Calculated properties

Calculations on monoclinic In<sub>2</sub>Sc<sub>3</sub>Al<sub>3</sub>N<sub>8</sub> in No. 6 with PET-OMat-S (machine-learned potential) yield an average volume per atom of 13.3 Å³/atom.
Calculations on Ga2SbAs in P-4m2 (-1.5% biaxial strain in the (100) plane) with DFT (LDA) (remark: doubtful: the gap is so narrow that the bands may be crossed or inverted) yield a computed electronic band gap of 0.10 eV. In the lab, unstrained GaAs0.5Sb0.5 (alloy, F-43m) shows a band gap of 0.81 eV.
Calculations on orthorhombic MgCuP in No. 62 (+3% [100]/[001] shear strain) with DFT (r2SCAN) yield a mean nearest-neighbour (NN) spacing of 2.455 angstrom, a shortest P nearest-neighbour distance of 2.376 angstrom and a distance from phosphorus to the furthest atom in its first coordination sphere of 2.771 angstrom.
With PET-OMat-S (machine-learned potential), we obtain for tetragonal B<sub>3</sub>AsSb<sub>2</sub> in No. 119 an average volume per atom of 16.9 Å³/atom.
Calculations on cubic LiMgAuSn in No. 216 with DFT (PBE) yield a computed electronic band gap of 0.00 eV.
With DFT (PBEsol), we obtain for orthorhombic RuCoNi<sub>3</sub>Al<sub>5</sub> in No. 38 (+3% [010] uniaxial strain) an average DOS within approximately ±0.2 eV of the Fermi level of 0.511 states/eV per atom, a spin polarization near E<sub>F</sub> of -5.13 % and a maximum local spin moment of 0.456 Bohr magnetons.
Calculations on tetragonal Sr<sub>2</sub>PbTiO<sub>6</sub> in No. 123 with SevenNet-l3i5 (machine-learned potential) yield an average volume per atom of 14.0 Å³/atom.
With AM05, we obtain for trigonal ordered Ta<sub>0.5</sub>Nb<sub>0.5</sub>C in No. 164 a computed electronic band gap of 0.00 eV.
Calculations on Ag2CoFeF7 in Ima2 with PBE+U yield a cell length a of 10.53 angstrom, a cell parameter along the b axis of 7.894 angstrom and a unit cell dimension c of 7.456 angstrom.
With rigid-ion Morse (force field), we obtain for cubic BaSrZrSnO<sub>6</sub> in No. 216 (biaxially strained by -2% in the (001) plane) an average volume per atom of 13.8 Å³/atom.
Calculations on matlockite-type BaFCl with DFT (PBE) yield a static k value of 10.1.
Calculations on rhombohedral PbAl<sub>2</sub>ZrO<sub>6</sub> in No. 155 with DFT (PBE) yield a computed direct band gap of 2.771 eV.
With GW (G₀W₀@PBE), we obtain for tetragonal WO<sub>3</sub> in No. 129 (biaxially strained by -2% in the (001) plane) a computed direct band gap of 1.241 eV. As measured, unstrained WO3 (P21/c) has a smallest direct gap of 3.5 eV (direct optical gap, photoelectrochemical).
With MACE-MPA-0 (machine-learned potential), we obtain for monoclinic GeSn<sub>2</sub>N<sub>4</sub> in No. 11 (+5.4% [100]/[010] shear strain) a min. optical phonon freq. at Γ (imag. as negative) of 67.66 cm⁻¹.
With DFT (PBE), we obtain for orthorhombic ordered Ge<sub>0.5</sub>Si<sub>0.5</sub>O<sub>2</sub> in No. 20 an average volume per atom of 15.3 Å³/atom.
With DFT (PBEsol), we obtain for a sheet of ZrTiS2Se2 a mean nearest-neighbour (NN) spacing of 2.482 angstrom, a vertical distance between the top and bottom atoms of 3.190 angstrom, a cell length a of 3.552 angstrom, a cell parameter along the b axis of 6.159 angstrom and an average Ti-site bond length (6 nearest neighbors) of 2.495 angstrom.
Calculations on TlGaTe2 in I4/mcm with DFT (r2SCAN) yield an average volume per atom of 31.8 Å³/atom. Experimentally, it has a volume of 30.48 Å³/atom (diffraction).
With DFT (PBEsol), we obtain for cubic CsRbGeI<sub>6</sub> in No. 216 a formation energy of -0.98 eV atom⁻¹.
Calculations on trigonal ordered Ga<sub>0.75</sub>Al<sub>0.25</sub>N in No. 156 (-0.75% [0001] uniaxial strain) with GW (G₀W₀@PBE) yield a computed electronic band gap of 3.40 eV. Measurements on Ga0.75Al0.25N (alloy) find an optical gap of 4.2 eV (film, nanostructure, 10 K, approximate absorption edge, waveguide layer in GaN quantum dot heterostructure, photoluminescence excitation).
Calculations on w-BN with DFT (r2SCAN) yield an average volume per atom of 5.9 Å³/atom. In the lab, BN (F-43m) shows a volume of 5.91 Å³/atom (diffraction).
With MACE-MPA-0 (machine-learned potential), we obtain for tetragonal Lu<sub>2</sub>PN in No. 123 an average volume per atom of 17.6 Å³/atom.
With GFN1-xTB (tight binding), we obtain for tetragonal ordered Ge<sub>0.9</sub>Si<sub>0.1</sub> in No. 119 (+2.25% [100]/[001] shear strain) a min. optical phonon freq. at Γ (imag. as negative) of 50.05 cm⁻¹.
Calculations on tetragonal Sr<sub>3</sub>Ru<sub>2</sub>SnO<sub>9</sub> in No. 123 (biaxially strained by -1% in the (110) plane) with DFT (PBE) yield a net magnetic moment μ of 0.27 μB/atom.
With DFT (LDA), we obtain for hexagonal diamond Sn in P63/mmc a min. optical phonon freq. at Γ (imag. as negative) of 29.09 cm⁻¹.
Calculations on trigonal Ta<sub>2</sub>W<sub>2</sub>S<sub>7</sub>Se in No. 156 with DFT (LDA) yield an average DOS within approximately ±0.4 eV of the Fermi level of 0.326 states/eV per atom.
With DFT (PBEsol), we obtain for trigonal ordered W<sub>0.75</sub>Mo<sub>0.25</sub>N in No. 156 (remark: doubtful: it includes the strain energy of another functional's geometry) a formation energy of -0.24 eV atom⁻¹.
With MACE-MPA-0 (machine-learned potential), we obtain for RhCo in R-3m (+2.4% biaxial strain in the (11-20) plane) an average volume per atom of 13.4 Å³/atom.
With DFT (LDA), we obtain for hexagonal GaP in No. 194 (at 1.5 GPa) an average DOS within approximately ±0.2 eV of the Fermi level of 0.178 states/eV per atom and an average Fermi velocity of 3.166 10⁵ m/s.
Calculations on triclinic KMoS<sub>2</sub> in No. 2 (+2% [100] uniaxial strain) with DFT (PBEsol) yield a distance from sulfur to the furthest atom in its first coordination sphere of 2.591 angstrom and an average strain perpendicular to the loading direction of -0.472 %.
Calculations on 3R-MoS<sub>2</sub> (at 1 GPa) with PBE+D3(BJ) yield a cell length a of 3.144 angstrom, a unit cell dimension c of 17.71 angstrom, a ρ of 5.259 g cm⁻³, a mean nearest-neighbour (NN) spacing of 2.395 angstrom, a shortest Mo nearest-neighbour distance of 2.395 angstrom and a distance from molybdenum to the furthest atom in its first coordination sphere of 2.396 angstrom. Experimentally, MoS2 (3R, R3m) at ambient pressure has a density of 5.0098 g/cm³ (single crystal). Experimentally, MoS2 (rhombohedral, R3m) at ambient pressure has a = 3.16, c = 18.45 Å.
Calculations on demicheleite-(Cl) (BiSCl) in Pnma with PBE+D3 yield an effective mass of electrons of 0.45 m₀.
Calculations on cubic TaFe<sub>2</sub> in No. 227 with DFT (PBE) yield a net magnetic moment μ of 0.77 μB/atom.